Crystal, Symmetry, Functional, Formation energy per atom [eV per atom], measured
AlCaO2, P2_1/c, r2SCAN, -2.87, -
O6Ru2Y, P-31m, r2SCAN, -1.89, -
BiMo2O7, Cmcm, r2SCAN+rVV10, -1.97, -
ordered NiSb0.5P0.5, P2_1/m, r2SCAN+rVV10, -0.34, -
Sr2CoSe4, P21/c, r2SCAN, -1.44, -
Hf2NiO5, Cmcm, r2SCAN+U, -2.91, -
Si2VW, P1, r2SCAN, -0.30, -
Cu2O4Ti, I4_1/amd, r2SCAN, -1.79, -
CdFe6In6SnO21, P63/m, r2SCAN+U, -1.77, -
Fe2Li2NiO5, P-1, r2SCAN+U, -1.78, -
GaGe3Mn4Y2, Amm2, r2SCAN, -0.57, -
FeNi2Re, C2/m, r2SCAN, -0.04, -
Ge3Ir5Sr, P4/nmm, r2SCAN, -0.31, -
Ni2O6RuSn, Pmn2_1, r2SCAN+U+rVV10, -1.41, -
BaFeSn, Pmma, r2SCAN, -0.41, -
NPTe, P-1, r2SCAN+rVV10, -0.15, -
Cs6Ge8Mg, Pnnm, HSE06, -0.20, -
Mg2O4Ta, I4_1/amd, r2SCAN, -2.80, -
GaInS, Cmcm, r2SCAN+rVV10, -0.36, -
AlSbO3S, P-1, r2SCAN+rVV10, -2.00, -
Be2Fe4SiW, I4/mcm, r2SCAN, -0.03, -
Ga3P4, Cm, r2SCAN+rVV10, -0.41, -
Dy2Mn3Co7, R3m, r2SCAN, -0.15, -
FePb2Sb, C2/m, r2SCAN+rVV10, 0.04, -
NaSi2W, Cmcm, r2SCAN, -0.18, -
heazlewoodite (trinickel disulphide), -, r2SCAN, -0.43, "formation enthalpy -0.4484 eV/atom (hexagonal, 298 K)"
ScP (scandium monophosphide), F-43m, r2SCAN+rVV10, -1.13, "ScP (Fm-3m): formation enthalpy -343 kJ/mol (298 K, Knudsen effusion at 1767-2209 K)"
HfTi7, P63/mmc, r2SCAN, 0.09, -
SnZn2Zr2, Cmmm, r2SCAN, -0.43, -
Sr6(O2)7, P21/m, r2SCAN, -1.87, -
TiTaFe4SnGe, P4/mmm, r2SCAN, -0.11, -
F5GaNi, Immm, r2SCAN+U, -2.56, -